We ran HSE on GaAl8N9 (P3m1) and found that its theoretical band gap with SOC is 5.26 eV. When the monoclinic Zn₂HgSe₃ (010) surface (Cc) is calculated with r²SCAN (remark: on (010), C next to Zn, H to Se), the dissociative chemisorption energy of CH₄ with fragments on neighbouring sites at the r²SCAN level is 1.64 eV. When tetragonal Nb₃B₂ (P4/mbm) is calculated with r²SCAN, the E_form is -0.71 eV atom⁻¹. We ran HSE on V2O5 (Pnma) and found that its theoretical direct band gap is 3.78 eV. In the lab, V2O5 (Pmmn) shows a smallest direct gap of 2.3 eV (powder, diffuse reflectance). When monoclinic HfMgGd₂O₆ (P2₁/m) is calculated with HSE, the theoretical direct band gap is 6.17 eV. When the monoclinic AlSc₃Mn₂O₈ (001) surface (P2₁/m) is calculated with r2SCAN+U, the ionization potential is 4.61 eV. We ran r²SCAN on the tetragonal Au₃Ir₁₀Ni₅ (001) surface (P4/mmm) and found that its r²SCAN ΔE_ads(H) is 0.08 eV, its r²SCAN ΔE_ads(O) is 2.90 eV and its r²SCAN adsorption energy difference ΔE_H* − ΔE_O* is -2.81 eV. When orthorhombic In₂CaRb₂Cs₂As₄ (Pccm) is calculated with r2SCAN+rVV10, the E_form is -0.72 eV atom⁻¹. We ran GGA-PBEsol on the (101) surface of Cu4O3(O2) (P-4m2) and found that its E_surf is 0.67 J m-2. When tetragonal BeZnO₂ (I4̄2d) (ion: O, by: vacancy, directions: 3) is calculated with r2SCAN (on a learned potential's structures, which DFT didn't relax again where its forces were small, with any size correction from that potential's own relaxations), the oxygen vacancy migration energy for three-dimensional diffusion is 1.07 eV. We ran r2SCAN+rVV10 on the orthorhombic SnIn₂MgN₄ (010) surface (Pmn2₁) and found that its E_surf is 1.69 J m-2. We ran r2SCAN+rVV10 on cubic Th₂La₂O₇ (Fd3̄m) and found that its volume is 16.6 Å^3/atom. When orthorhombic SnCd₄Mg₁₀Te₁₆ (Pma2) is calculated with r2SCAN+rVV10, the mass density is 4.48 g/cm³, the formation energy ΔEcp relative to the most competing phases is 20 meV/atom and the crystal binding energy relative to isolated atoms is 2.96 eV atom⁻¹. When cubic Ga₂NiW₃C (Fd3̄m) is calculated with r²SCAN, the E_form is -0.09 eV atom⁻¹. When tetragonal TiSc₂N₃ (I4/mmm) is calculated with r²SCAN, the theoretical band gap is 0.00 eV. When orthorhombic Ni₆B₅ (Cmcm) is calculated with r²SCAN, the bulk modulus K is 267 GPa. We ran r²SCAN on the monoclinic GaBeCuSe₃ (010) surface (Cm) and found that its E_surf is 0.41 J m-2. We ran r2SCAN+D4 on the trigonal Nb₂S₅ (112̄0) surface (P321) and found that its E_surf is 0.04 J m-2. We ran r2SCAN+U+rVV10 on rhombohedral Co₃H₄P₂O₈ (R3̄m) and found that its volume is 10.7 Å^3/atom. When triclinic Ta₂Ti₂Mn₃NaO₁₂ (P1̄) is calculated with r²SCAN, the volume is 11.0 Å^3/atom. When tetragonal LaSrPSe (P4/mmm) is calculated with HSE, the theoretical band gap is 0.65 eV. When tetragonal ZnPt₁₀OsNi₄ (P4/mmm) is calculated with r²SCAN, the net magnetization is 0.32 Bohr magnetons per atom. When cubic Bi₁₂GeO₂₀ (I23) is calculated with HSE, the theoretical direct band gap is 3.97 eV and the theoretical band gap with SOC is 3.28 eV. In the lab, it shows a band gap of 3.25 eV (optical). When monoclinic MoSi₂O₇ (Cc) is calculated with r2SCAN+U, the shear modulus μ is 26 GPa and the Young modulus is 54 GPa. We ran r²SCAN on hexagonal In₄LaBa₂B₄N₄ (P6̄m2) and found that its E_form is -0.97 eV atom⁻¹. We ran r²SCAN on orthorhombic Zr₃SiN (Cmcm) and found that its E_form is -1.30 eV atom⁻¹. When orthorhombic CdMg₂TeSe₂ (Pmn2₁) is calculated with r2SCAN+rVV10, the net magnetization is 0.00 Bohr magnetons per atom. We ran RPBE on the tetragonal Al₃Ru₄Mg₂ (001) surface (I4/mmm) and found that its energy of nitrogen adsorption with the revised Perdew–Burke–Ernzerhof (RPBE) functional is 0.22 eV. We ran r²SCAN on the orthorhombic Zr₄BN (110) surface (Imma) and found that its E_surf is 1.72 J m-2. When monoclinic Ti₇MnO₁₆ (P2/m) is calculated with r²SCAN, the shear modulus μ is 120 GPa and the Young modulus is 307 GPa. We ran r²SCAN on Sc6SbSe3 (P21/m) and found that its E_form is -1.28 eV atom⁻¹. We ran r2SCAN+rVV10 on the orthorhombic VSc₂O₅ (001) surface (Cmc2₁) (remark: may be polar) and found that its E_surf is 1.09 J m-2.